monoclinic La₂ScLuO₆ (space group Pm) / GGA-PBE / cell volume per atom: 14.8 Å³ per atom
monoclinic CoPd₂Mn (space group Cm) / MACE-MPA-0 (machine-learned potential) / cell volume per atom: 14.3 Å³ per atom
V2O3 (space group Ia-3) / GGA-PBE / cell volume per atom: 10.4 Å³ per atom [experiment: V2O3 (R-3c): volume 9.86 Å³/atom (diffraction)]
c-boron nitride, at 1.5 GPa / GGA-PBE / cell volume per atom: 5.9 Å³ per atom [experiment: BN (F-43m) at ambient pressure: volume 5.91 Å³/atom (diffraction)]
trigonal GaVC₂ (space group P3m1), -1% biaxial strain in the (0001) plane / GGA-PBE / cell volume per atom: 12.4 Å³ per atom
LiAuS2 (space group C2/c) / SevenNet-l3i5 (machine-learned potential) (remark: doubtful: it relaxed to a cell whose proportions differ from the given one's by over 8%) / cell volume per atom: 18.8 Å³ per atom
PdFePtNi (space group Pmmm) / GGA-PBE / cell volume per atom: 13.7 Å³ per atom
trigonal cadmium metaarsenate (space group P3̄1m), -0.75% biaxial strain in the (0001) plane / PET-MAD-S 1.6+D3(BJ) (machine-learned potential) / cell volume per atom: 10.9 Å³ per atom [experiment: unstrained CdAs2O6 (P-31m): volume 10.91 Å³/atom (293 K, diffraction)]